ordered In2.5Ga0.5N2Sb (Pmm2, #25) by PBEsol -> theoretical band gap 0.0 eV
Pd2PuSi2 (I4/mmm, #139), +0.8% (110) biaxial strain by PBEsol -> magnetic moment 0.0 μB per atom
Fe2Hf3Ni (I4/mmm, #139), I4/mmm ordering, 67% unlike pairs by r²SCAN -> volume 15 Å³ per atom
NbSTe (Cm, #8) by r²SCAN+rVV10 -> lattice constant a 27.32 Å, lattice constant b 3.505 Å, lattice constant c 6.077 Å, density 5.868 g/cm³, mean distance to the nearest neighbour 2.571 Å, β of the conventional cell 100.6 °
CN4Si2 (Aea2, #41) by GFN1-xTB (tight binding) -> electron effective mass 1.60 electron masses
B8 BaO, 8 GPa by GLLB-SC (remark: doubtful) -> hole mass (harmonic mean over directions) 0.975 m_e
CrO6W (P4/nmm, #129), 10 GPa by revTPSS -> density of states within about 0.4 eV of the Fermi level 0.133 states/eV per atom
NSc4Si2 (I4/mmm, #139) by PET-OMat-S (machine-learned potential) -> lowest optical phonon at the zone centre (negative if imaginary) 134.5 cm⁻¹
MnNi7 (Cmmm, #65) by r²SCAN -> theoretical band gap 0.0 eV
Sn5Ti3 (Pmmm, #47) by PET-OMat-S (machine-learned potential) (remark: without LO-TO splitting) -> highest zone-center phonon 247 cm⁻¹
YCo3Si2 (Imma) by PBE -> largest spin moment on one atom 0.000 μB
powellite (CaMoO4), 4 GPa by PBEsol -> volume 12 Å³ per atom; vs expt.: CaMoO4 (I41/a) at ambient pressure: volume = 12.98 Å³/atom (diffraction)